Formula & Symmetry & Case & Theory & V/N [Å³ per atom] & measured \\
\hline
ordered AlAs0.5Sb0.5 & Cm, monoclinic & - & DFT-PBEsol & 26.0 & - \\
ZrMoO5 & I4mm, tetragonal & at a pressure of 5 GPa & PET-OMat-S (machine-learned potential) & 18.8 & - \\
LuRu3Si2 & P6/mmm & - & PET-MAD-S 1.6 (machine-learned potential) & 15.5 & - \\
TiV2WN4 & Pmm2, orthorhombic & under biaxial strain of -0.8% in the (001) plane & GFN1-xTB (tight binding) & 8.0 & - \\
PbSrNb2O6 & P4/mmm, tetragonal & - & DFT-PBE & 13.5 & - \\
Hf2ZrO6 & P-3m1, trigonal & - & DFT (r2SCAN) & 10.8 & - \\
Al2SeS & R3m & - & optB88-vdW & 24.0 & - \\
HfO2 & Pca21, orthorhombic & uniaxial strain ε = +1% along [100] & PET-OMAD-S (machine-learned potential) & 11.0 & unstrained HfO2 (P21/c): volume 11.53 Å³/atom (diffraction) \\